Cd5ZnSe4Te2 (Cm, monoclinic) was studied in r2SCAN meta-GGA, where its theoretical widest band gap in the vicinity of the Fermi level equals 0.928 eV and its theoretical E_gap (HOMO-LUMO) equals 0.928 eV.
Within HSE06 hybrid DFT, a Ca atom occupying an Y lattice site (Ca_Y) in YAlO2S (P4mm, tetragonal) (x_Ca = 12.5%) is found to have a theoretical widest band gap in the vicinity of the Fermi level of 4.623 eV and a theoretical E_gap (HOMO-LUMO) of 0.000 eV.
CaGa2As2 (P63/mmc, hexagonal) was studied in evGW0@r2SCAN, where its theoretical widest band gap in the vicinity of the Fermi level equals 0.600 eV and its theoretical E_gap (HOMO-LUMO) equals 0.600 eV.
A neutral Ta-site vacancy (v_Ta) in TaVO5 (Pmc21, orthorhombic) (supercell of 28 atoms) was studied in HSE06 hybrid DFT (remark: doubtful), where its theoretical widest band gap in the vicinity of the Fermi level equals 0.826 eV.
Within r2SCAN meta-GGA, S substituting for O in Pb2OClI (C2/m) (1 in 6) is found to have a theoretical widest band gap in the vicinity of the Fermi level of 2.085 eV and a theoretical E_gap (HOMO-LUMO) of 2.085 eV.
Within SCAN+rVV10, neutral interstitial O (O_i) in VTiTaO6 (P42nm, tetragonal) (supercell of 36 atoms) is found to have a theoretical widest band gap in the vicinity of the Fermi level of 1.202 eV and a theoretical E_gap (HOMO-LUMO) of 0.000 eV.
Within DFT (PBEsol), MgBeCd2Te4 (Cm) (remark: doubtful: it relaxed to a cell whose proportions differ from the given one's by over 8%) is found to have a theoretical widest band gap in the vicinity of the Fermi level of 1.353 eV and a theoretical E_gap (HOMO-LUMO) of 1.353 eV.
Within HSE06 hybrid DFT, a neutral N vacancy in GaN (P42/mnm) (32-atom cell) is found to have a theoretical widest band gap in the vicinity of the Fermi level of 3.176 eV and a theoretical E_gap (HOMO-LUMO) of 0.000 eV. Experiment gives undoped GaN (2H, P63mc) a band gap of 3.39 eV (direct).
Within HSE06+D3(BJ), Hf5S3Se7 (P3m1, trigonal) is found to have a theoretical widest band gap in the vicinity of the Fermi level of 1.053 eV and a theoretical E_gap (HOMO-LUMO) of 1.053 eV.
A neutral O-site vacancy (V_O) (site 1 of 4) in MgZn3Si2O8 (C2, monoclinic) (supercell of 28 atoms) was studied in r2SCAN meta-GGA, where its theoretical widest band gap in the vicinity of the Fermi level equals 3.353 eV and its theoretical E_gap (HOMO-LUMO) equals 3.353 eV.
An In atom occupying a Si lattice site (In_Si) in K2SiP2 (Ibam, orthorhombic) (1 in every 6 substituted) was studied in HSE06 hybrid DFT (remark: doubtful: the k-mesh, or the interpolation on it, may be too coarse), where its theoretical widest band gap in the vicinity of the Fermi level equals 1.980 eV.
chalcopyrite ZnSnAs2 (I-42d, tetragonal) was studied in revPBE0, where its theoretical widest band gap in the vicinity of the Fermi level equals 1.334 eV and its theoretical E_gap (HOMO-LUMO) equals 1.334 eV. In the lab, ZnSnAs2 (I-42d) shows a band gap of 0.7 eV (polycrystal, thermal gap from Arrhenius slope of high-temperature conductivity).
Within HSE06 hybrid DFT, Sc2InN3 (Pmmm, orthorhombic) is found to have a theoretical widest band gap in the vicinity of the Fermi level of 1.759 eV and a theoretical E_gap (HOMO-LUMO) of 1.759 eV.
Within DD-RSH-CAM, a Ru atom occupying a Mn lattice site (Ru_Mn) in Rb2NaMnO4 (P21/m, monoclinic) (1 in every 4 substituted) is found to have a theoretical widest band gap in the vicinity of the Fermi level of 4.205 eV, a theoretical E_gap (HOMO-LUMO) of 4.205 eV, a net μ_spin per cell of 7 μB and a largest local spin magnetic moment μ_spin of 2.329 μB.
A Ba atom occupying a La lattice site (Ba_La) in CsRbLa2O4 (P-6m2, hexagonal) (1 in every 8 substituted) was studied in HSE06 hybrid DFT, where its theoretical widest band gap in the vicinity of the Fermi level equals 4.010 eV, its theoretical E_gap (HOMO-LUMO) equals 0.000 eV, its net μ_spin per cell equals 1 μB and its largest local spin magnetic moment μ_spin equals 0.155 μB.
Within TASK, alpha-cristobalite GeO2 (P41212) is found to have a theoretical widest band gap in the vicinity of the Fermi level of 5.534 eV and a theoretical E_gap (HOMO-LUMO) of 5.534 eV. Experimentally, GeO2 (rutile, P42/mnm) has a band gap of 4.68 eV.
Within r2SCAN+D3(BJ)-ATM, a Mo atom occupying a Ta lattice site (Mo_Ta) in M-YTaO4 (x_Mo = 12.5%) is found to have a theoretical widest band gap in the vicinity of the Fermi level of 2.475 eV and a theoretical E_gap (HOMO-LUMO) of 0.852 eV. In experiments on undoped YTaO4 (C2/c), the band gap is 5.0 eV (transmittance).
Within HSE06 hybrid DFT, a Ga atom occupying a B lattice site (Ga_B) in Rb3BAs2 (C2/c, monoclinic) (x_Ga = 12.5%) is found to have a theoretical widest band gap in the vicinity of the Fermi level of 1.887 eV and a theoretical E_gap (HOMO-LUMO) of 1.887 eV.
Ta substituting for Cu in CuBS2 (I-42d) (1 in 8) was studied in DFT-LDA, where its theoretical widest band gap in the vicinity of the Fermi level equals 1.017 eV and its theoretical E_gap (HOMO-LUMO) equals 0.000 eV. When undoped CuBS2 (I-42d) is measured, the band gap is 3.61 eV (powder, UV-Vis diffuse reflectance).
FrRuF6 (R-3m, rhombohedral) was studied in DFT-LDA, where its theoretical widest band gap in the vicinity of the Fermi level equals 1.010 eV and its theoretical E_gap (HOMO-LUMO) equals 1.010 eV.
Within vdW-DF-cx, cubic SrTiO3 (Pm-3m, cubic) is found to have a theoretical widest band gap in the vicinity of the Fermi level of 1.835 eV and a theoretical E_gap (HOMO-LUMO) of 1.835 eV. As measured, it has a band gap of 3.2 eV (powder, photoelectrochemical photocurrent spectrum).
Zn replacing B in cubic AgBC4N4 (#215) (1 in 4) was studied in r2SCAN meta-GGA, where its theoretical widest band gap in the vicinity of the Fermi level equals 4.367 eV and its theoretical E_gap (HOMO-LUMO) equals 0.000 eV.
Within DFT-LDA, Li3NbO4 (I-43m) is found to have a theoretical widest band gap in the vicinity of the Fermi level of 3.965 eV and a theoretical E_gap (HOMO-LUMO) of 3.965 eV.
A Zn atom occupying a Tl lattice site (Zn_Tl) (3-fold site) in LaTl2P2S7 (C2/m, monoclinic) (x_Zn = 25%) was studied in LAK, where its theoretical widest band gap in the vicinity of the Fermi level equals 1.969 eV and its theoretical E_gap (HOMO-LUMO) equals 0.000 eV.